Simulation summary

compound; symmetry; case; measured; theory; calculated band gap [eV]
HfSiO4; P63mc; -; HfSiO4 (amorphous): band gap = 6.0 eV; DD-RSH-CAM; 9.44
Ga5Al3P5As3; P3m1; on the lattice of In5Al3P5As3; -; hybrid DFT (HSE06); 1.20
3R-tantalum diselenide; -; 2 GPa; TaSe2 (R3m) at ambient pressure: band gap = 0 eV (a metal, no gap); r2SCAN+D3(BJ); 0.00
monoclinic LaYMo2N6 (lanthanum yttrium molybdenum nitride); Pm; +1.2% axial strain in the [001] direction; -; hybrid DFT (HSE06); 2.21
In3AlP2Sb2; Pmm2; on the lattice of In3AlAs2Sb2; -; hybrid DFT (HSE06); 0.53
Cd2YSbO6; R3; on the lattice of Cd2YBiO6; -; hybrid DFT (HSE06); 3.17
rhombohedral CdZnIn4O8 (cadmium zinc indium oxide); R3m; +1.6% (0001) biaxial strain; -; M08-SO; 4.69
SrAlInSnO6; R3; +2% biaxial strain in the (11-20) plane, other dimensions held; -; r2SCAN+D3(BJ); 3.31
triclinic Hf2S3Se3Ti; P1; 4.5 GPa; -; TASK; 0.41
LiCl; P63/mmc; -; LiCl (Fm-3m): band gap = 9.4 eV; hybrid DFT (HSE06); 6.93
tetragonal Ge3SiTa4Zr4; I4mm; -; -; DFT (r2SCAN); 0.00
Sn2Sb2Se5; Cm; -; -; BEEF-vdW; 0.00
trigonal CN5Ta5Ti; P3m1; -; -; BEEF-vdW; 0.00
GeH4; C2/c; at 8 GPa; -; hybrid DFT (HSE06); 4.91
trigonal Ta3ZrW2C3 (tantalum zirconium tungsten carbide); P3m1; -; -; HISS; 0.00
hexagonal Mg-Sn compound MgSn2; P-62m; -; -; hybrid DFT (HSE06); 0.00
monoclinic Cd2Mg2STe3; Cm; 1.5 GPa; -; TM; 1.53
tetragonal Au-Pd-Sn compound AuPd2Sn; I-4m2; using the AuAg2Sn cell parameters; -; DFT (r2SCAN); 0.00
rhombohedral La-Pt-Ni-Al compound LaPtNiAl; R3m; -; -; hybrid DFT (HSE06); 0.00
monoclinic Al2InN6Sc2Y; Cm; shear strain of +4.5% between the [001] and [010] directions; -; hybrid DFT (HSE06); 2.11
orthorhombic MgNiTh2N4 (magnesium nickel thorium nitride); Pmm2; -; -; mTASK; 0.00
tetragonal AgCuAl2Te4 (silver copper aluminum telluride); I-4; +3% (100) biaxial strain; -; DFT (LDA); 0.76
rhombohedral Na3MnH6 (sodium manganese hydride); R-3; -2.4% (11-20) biaxial strain; -; DFT (r2SCAN); 0.55
orthorhombic Y-Ti-In compound Y2TiIn2; Immm; -; -; TM; 0.00
In4NP2Sb; P-4m2; -; -; DFT-PBEsol; 0.00
monoclinic InGa2Sb3 (indium gallium antimonide); C2/m; -; -; HISS; 0.68
trigonal WTi3N4 (tungsten titanium nitride); P3m1; -; -; optB88-vdW; 0.00
CaCuSn; P4/nmm; -; -; r2SCAN-L; 0.00
trigonal Hf3MnP4 (hafnium manganese phosphide); P3m1; -; -; DFT (r2SCAN); 0.00
triclinic CuF6Ge; P-1; -1.5% (001) biaxial strain; -; hybrid DFT (HSE06); 4.56
tetragonal BZO; I4/mcm; -; BaZrO3 (cubic perovskite, Pm-3m): band gap = 5.3 eV; rev-vdW-DF2; 3.08
monoclinic AlGa3Sb2SnTe; Cm; -; -; hybrid DFT (HSE06); 0.95